{"compound": "TaWRu2", "space_group": "Pmmm", "system": "at 10 GPa", "method": "DFT (PBEsol)", "calculated E_gap [eV]": 0.0}
{"compound": "ordered In0.5Al0.5P", "space_group": "Pmn2_1", "method": "HSE06@PBE", "calculated E_gap [eV]": 2.3, "measured": "In0.5Al0.5P (alloy, F-43m): smallest direct gap 2.69 eV (film, 5 K)"}
{"compound": "Mg4HfTiSe8", "space_group": "P222_1", "method": "MS2", "calculated E_gap [eV]": 1.0}
{"compound": "Na4SnO3", "space_group": "Cc", "system": "-2.4% biaxial strain in the (100) plane, other dimensions held", "method": "PBEsol+D3(BJ)", "calculated E_gap [eV]": 1.9}
{"compound": "WO3", "space_group": "P-42_1m", "method": "DFT (PBEsol)", "calculated E_gap [eV]": 1.1, "measured": "WO3 (P21/c): band gap 2.8 eV (approximate)"}
{"compound": "Na2MoO4", "space_group": "Fd-3m", "method": "PBE0@PBE", "calculated E_gap [eV]": 6.9, "measured": "optical gap 4.57 eV (absorption edge from [F(R)hv]^2 plot, UV-Vis diffuse reflectance)"}
{"compound": "Ga2S3", "space_group": "R-3c", "system": "on the lattice of In2S3", "method": "DFT (PBEsol)", "calculated E_gap [eV]": 0.0, "measured": "unstrained Ga2S3 (Cc): band gap 3.2 eV"}
{"compound": "InNbO4", "space_group": "P-4m2", "method": "DFT (PBE)", "calculated E_gap [eV]": 2.1}
{"compound": "BaPt2Te3", "space_group": "P4_12_12", "method": "HSE06@PBE", "calculated E_gap [eV]": 1.4}
{"compound": "CaCdPb", "space_group": "P-62m", "system": "+2% uniaxial strain along [1-100]", "method": "DFT (PBEsol)", "calculated E_gap [eV]": 0.0}
{"compound": "ordered Cd0.5Hg0.5S", "space_group": "P3m1", "system": "+0.75% biaxial strain in the (0001) plane", "method": "DFT (PBEsol)", "calculated E_gap [eV]": 0.2}
{"compound": "Zr2TiNiSi4", "space_group": "Pm", "system": "-1% uniaxial strain along [010]", "method": "r2SCAN meta-GGA", "calculated E_gap [eV]": 0.0}
{"compound": "BiInBr6", "system": "2D slab, +4.8% biaxial strain in its plane", "method": "DFT (PBEsol)", "calculated E_gap [eV]": 2.9}
{"compound": "BaCaW2O8", "space_group": "I-4", "system": "-0.5% biaxial strain in the (001) plane", "method": "AM05", "calculated E_gap [eV]": 4.3}
{"compound": "Sn2OF2", "space_group": "C2/m", "method": "HSE06 hybrid DFT", "calculated E_gap [eV]": 3.3}
{"compound": "TiMoAlC", "space_group": "P-3m1", "system": "at 6 GPa", "method": "DFT (PBEsol)", "calculated E_gap [eV]": 0.0}
{"compound": "ZnSe", "space_group": "P4/nmm", "method": "rev-vdW-DF2", "calculated E_gap [eV]": 1.5, "measured": "ZnSe (cubic, F-43m): band gap 2.67 eV (300 K)"}
{"compound": "ordered Ge2.5Si0.5C", "space_group": "R3m", "method": "DFT (PBEsol)", "calculated E_gap [eV]": 0.0}
{"compound": "L21 TmCu2In", "method": "PBE+U", "calculated E_gap [eV]": 0.0}
{"compound": "In2GaSe4", "system": "2D slab, +3% biaxial strain in its plane", "method": "RPBE", "calculated E_gap [eV]": 0.0}
{"compound": "CsBiF6", "space_group": "R-3", "system": "+1% biaxial strain in the (0001) plane", "method": "GW (G0W0@PBE)", "calculated E_gap [eV]": 6.5}
{"compound": "Ti4Si3Ge", "space_group": "P2/m", "system": "+1% biaxial strain in the (001) plane, other dimensions held", "method": "DFT (PBE)", "calculated E_gap [eV]": 0.0}
{"compound": "Ni", "space_group": "Fm-3m", "system": "+0.75% biaxial strain in the (001) plane", "method": "DFT (PBEsol)", "calculated E_gap [eV]": 0.0, "measured": "unstrained Ni (Fm-3m): band gap 0 eV (a metal, no gap)"}
{"compound": "InGaAlP3", "space_group": "P3m1", "system": "-1.5% uniaxial strain along [1-100]", "method": "HSE06@PBE", "calculated E_gap [eV]": 1.7}